First-principles data

[DFT (r2SCAN)] CoO2 (Pnnm), no spin: volume = 8.4 Å^3/atom [expt.: CoO2 (Cm): volume = 10.12 Å³/atom (diffraction)]
[r²SCAN+U+rVV10] Fr7Fe2Cl11 (C2/m): calculated bandgap energy = 3.30 eV
[r²SCAN+U] Ag3Fe2O5 (P-1): calculated density = 6.67 g/cm³, signed distance to the hull of all other phases (positive above) = 27 meV/atom
[r²SCAN+rVV10] Pd3S4Cl2 (C2/m): calculated density = 4.76 g/cm³, cohesion energy = 3.61 eV per atom
[PBE0] LiEuCl3 (Pnma): PBE0 band gap = 4.98 eV
[DFT (r2SCAN)] PbNiF8 (R-3): volume = 11.6 Å^3/atom
[DFT-PBE] MgFe2O4 (R3m): calculated density = 4.39 g/cm³, signed distance to the hull of all other phases (positive above) = 63 meV/atom, cohesion energy = 5.05 eV per atom, density of states at the Fermi level = 0.09 per eV per atom [expt.: MgFe2O4 (spinel, Fd-3m): density = 4.51 g/cm³ (calculated from cell)]
[r²SCAN+rVV10] RbAlSb2 (Pna21): volume = 36.1 Å^3/atom